Calculated properties

| Crystal | Space group | Method | Result | experiment |
|---|---|---|---|---|
| BiRbS4Si | P2_1/c, #14 | r²SCAN+rVV10 | atomic volume 26 Å³ per atom | volume 26.63 Å³/atom (153 K, diffraction) |
| Al8La3Sr | R3m, #160 | r2SCAN meta-GGA | abs. cross section per particle volume (small sphere in water, 400–700 nm) 14 μm²/μm³; abs. cross section per particle volume (small sphere in water, 700–1350 nm) 4.1 μm²/μm³ | - |
| InCl | Cmcm | r²SCAN+rVV10 | average net Bader charge per In atom 0.75 e; average net Bader charge per Cl atom -0.75 e | - |
| Bi2InY | P4/mmm, #123 | r²SCAN+rVV10 | second-order elastic constant C11 76.5 GPa; second-order elastic constant C12 38.3 GPa; second-order elastic constant C13 31.3 GPa; second-order elastic constant C33 112 GPa; second-order elastic constant C44 11.4 GPa; second-order elastic constant C66 43.9 GPa | - |